{"compound": "InO6Y3", "space_group": "P1, #1", "system": "(100) surface", "method": "r²SCAN", "remark": "may be polar", "surface formation energy [J/m2]": 1.53}
{"compound": "TaRu3", "space_group": "Pm-3m", "system": "dilute W solute", "method": "r²SCAN", "dissolution energy of tungsten [eV]": -0.37, "dissolution energy of tungsten at saturation [eV]": -0.06, "volume change per W solute atom [Å^3]": -1.7}
{"compound": "GeIn2MgN4", "space_group": "I-42m, #121", "method": "HSE", "calculated band gap [eV]": 1.99}
{"compound": "GdIn2Pt", "space_group": "Cmcm, #63", "method": "r²SCAN", "modulus of rigidity [GPa]": 40, "E [GPa]": 106}
{"compound": "antifluorite dicalcium stannide", "method": "r2SCAN+rVV10", "density [g/cm³]": 3.11, "decomposition energy ΔEd (compound minus competing phases) [meV atom⁻¹]": 25, "atomization energy per atom [eV/atom]": 3.39, "measured": "Ca2Sn (Pnma): density = 3.47 g/cm³ (single crystal, 273 K)"}
{"compound": "Ge3NiZr5", "space_group": "P63/mcm, #193", "system": "(10-10) surface, no spin", "method": "r²SCAN", "surface formation energy [J/m2]": 1.50}
{"compound": "LiCd2InTe4", "space_group": "I-42m", "method": "HSE06+D3", "cell volume per atom [A^3/atom]": 32.1}
{"compound": "CoSb3", "space_group": "Im-3", "method": "HSE", "calculated smallest direct band-gap energy Eg,dir [eV]": 0.84, "calculated band gap including spin-orbit coupling [eV]": 0.65, "measured": "band gap = 0.03 eV (skutterudite, ultraviolet photoemission spectroscopy), band gap = 0.04 eV (skutterudite, single crystal, Shubnikov-de Haas)"}
{"compound": "ZnIn2GeN4", "space_group": "Pmn21", "system": "(100) surface", "method": "r²SCAN", "surface formation energy [J/m2]": 1.60}
{"compound": "NaSmCoWO6", "space_group": "P21", "system": "(001) surface", "method": "r2SCAN+rVV10", "remark": "4f levels left out", "semi-local DFT electron affinity (EA) [eV]": 2.56, "ionisation energy I at the semilocal level [eV]": 3.83}
{"compound": "In3Li3Ni2", "space_group": "R3m, #160", "system": "(0001) surface", "method": "the study of adsorption in HSE06 (starting from r2SCAN's structures)", "HSE06-calculated hydrogen adsorption energy ΔE_H [eV]": -0.87, "E_ads of CO (HSE06) [eV]": -1.92, "ΔE_ads(H) − ΔE_ads(CO) (HSE06) [eV]": 1.05}
{"compound": "infinite-layer NdNiO2", "system": "neutral O monovacancy (VO), O-rich", "method": "r²SCAN", "ΔEf [eV]": 4.85}